monoclinic MgCd2MnS4 in Pm, no. 6, +3.6% shear deformation between [100] and [001]
functional: HSE06
largest on-site spin moment: 4.461 Bohr magnetons

La2VAlO6 in P4/mmm
functional: RPBE
remark: doubtful
largest on-site spin moment: 1.542 Bohr magnetons

AgRh3Fe2O8 in R3m
functional: r²SCAN
largest on-site spin moment: 3.980 Bohr magnetons

monoclinic VTiNbO6 in Cm, no. 8, (001)-plane biaxial strain: +3%, cell clamped out of plane
functional: r²SCAN
largest on-site spin moment: 1.783 Bohr magnetons

Pt4V2Nb2O13 in Imm2
functional: r²SCAN
largest on-site spin moment: 0.990 Bohr magnetons

monoclinic ScAu2FeO4 in C2/m, no. 12
functional: r²SCAN
largest on-site spin moment: 4.054 Bohr magnetons

orthorhombic CdV2As2O10 in Fdd2, no. 43
functional: r²SCAN
largest on-site spin moment: 1.070 Bohr magnetons

orthorhombic MgMnSnO4 in Imma, no. 74
functional: PBE+U
largest on-site spin moment: 4.600 Bohr magnetons

HfMoTiO6 in P3m1
functional: PW91
largest on-site spin moment: 1.374 Bohr magnetons

cubic NiNaF3 in Pm-3m, no. 221, at the lattice parameters of NiHgF3
functional: r²SCAN
largest on-site spin moment: 1.777 Bohr magnetons
experiment: unstrained NiNaF3 (orthorhombic, Pnma): ordered moment 2 μB (for Ni, 4.2 K)

trigonal CoZnO2 in P3m1, no. 156
functional: PBEsol
largest on-site spin moment: 2.440 Bohr magnetons

rhombohedral Co3Sn2S2 in R-3m, no. 166, -0.5% biaxial strain parallel to (0001)
functional: PBEsol
largest on-site spin moment: 0.344 Bohr magnetons
experiment: unstrained Co3Sn2S2 (rhombohedral shandite, R-3m): ordered moment 0.3 μB (for Co, earlier transport measurements as cited)

VCl3 in R-3, +1.5% biaxial strain in the (0001) plane
functional: rVV10
remark: not the ground state
largest on-site spin moment: 1.667 Bohr magnetons
strain energy: 1.955 meV per atom
mean in-plane stress σ∥ (positive = tensile): 0.894 GPa

rhombohedral Li2CuMn3O8 in R-3m, no. 166
functional: r²SCAN
largest on-site spin moment: 2.870 Bohr magnetons

monoclinic KCoGe3O8 in C2, no. 5
functional: PBE+U
largest on-site spin moment: 3.050 Bohr magnetons

trigonal Ge2VBiS5 in P3m1, no. 156
functional: HSEsol
largest on-site spin moment: 1.854 Bohr magnetons

orthorhombic PbCr2Nb2O9 in Cmc2_1, no. 36
functional: PBE+U
largest on-site spin moment: 2.980 Bohr magnetons

hexagonal Mn2Zn2Ga2O7 in P6_3/mmc, no. 194
functional: PBE+U
largest on-site spin moment: 4.570 Bohr magnetons

hexagonal Hf5Ni9Si4P3 in P-6, no. 174
functional: PBE
largest on-site spin moment: 0.000 Bohr magnetons

tetragonal CoF2 in P4_2/mnm, no. 136, +1.6% biaxial strain parallel to (001)
functional: HSE03
largest on-site spin moment: 2.789 Bohr magnetons
experiment: unstrained CoF2 (P42/mnm): ordered moment 2.57 μB (for Co, at a low temperature)

cubic CoTiF6 in Fm-3m, no. 225
functional: HSE06
remark: not the ground state
largest on-site spin moment: 2.792 Bohr magnetons

Gd3SnGe4 in P-62c
functional: PBE+U
largest on-site spin moment: 6.930 Bohr magnetons

hexagonal Hg4InFeO7 in P6_3/mmc, no. 194
functional: PBE+U
largest on-site spin moment: 4.290 Bohr magnetons

spinel CoGa2O4, +2% strain applied along the [110] axis
functional: TASK
largest on-site spin moment: 2.634 Bohr magnetons